How well do first-principles methods describe Nb4NiSi (P4/mcc)?

### Superconducting temperature
| source | value | notes |
|---|---|---|
| expt. | 7.7 K | - |
| r2SCAN | 3.9 K | calculated |
| r2SCAN, by McMillan's formula | 4.2 K | calculated |
| r2SCAN, by Allen and Dynes formula | 4.3 K | calculated |